Simulation summary

As measured, GaAs (F-43m) has a volume of 22.59 Å³/atom (diffraction). When 2H-GaAs is calculated with DFT-r2SCAN, the mean atomic volume is 23 A^3/atom. We ran MACE-MPA-0 (machine-learned potential) on orthorhombic Ni₆Pd₃Fe₂Mn in Pmm2 and found that its mean atomic volume is 13 A^3/atom. When tetragonal Sn₃CdO₄ in P4mm (under an applied pressure of 1 GPa) is calculated with rev-vdW-DF2, the mean atomic volume is 17 A^3/atom. When rhombohedral Ge₉Si in R3m is calculated with PET-OMat-S (machine-learned potential), the mean atomic volume is 24 A^3/atom. When hexagonal Mg₂RbCsI₆ in P6̄m2 is calculated with DFT-PBE, the mean atomic volume is 43 A^3/atom. When monoclinic Al₅GaAs₆ in Cm (-2% uniaxial strain parallel to [100]) is calculated with GFN1-xTB (tight binding), the mean atomic volume is 22 A^3/atom. We ran AM05 on orthorhombic Hf₂LaKO₆ in Amm2 and found that its mean atomic volume is 14 A^3/atom. In the lab, NaS (R-3m) at ambient pressure shows a volume of 26.23 Å³/atom (diffraction). When alpha-NaS (under an applied pressure of 2 GPa) is calculated with DFT (LDA), the mean atomic volume is 20 A^3/atom. When tetragonal FeHfSr₂O₆ in P4/mmm is calculated with PET-OMat-S (machine-learned potential), the mean atomic volume is 13 A^3/atom. When Cu2In2SSe3 in C2 is calculated with PET-MAD-S 1.6 (machine-learned potential), the mean atomic volume is 24 A^3/atom. We ran SevenNet-l3i5 (machine-learned potential) on tetragonal SnPb₄Se₅ in I4/mmm ((001) in-plane biaxial strain of -1.2%) and found that its mean atomic volume is 29 A^3/atom. Experimentally, ReSTe (F-43m) has a volume of 21.19 Å³/atom (diffraction). When cubic ReSTe in F4̄3m is calculated with PET-OMat-S+D3(BJ) (machine-learned potential), the mean atomic volume is 21 A^3/atom.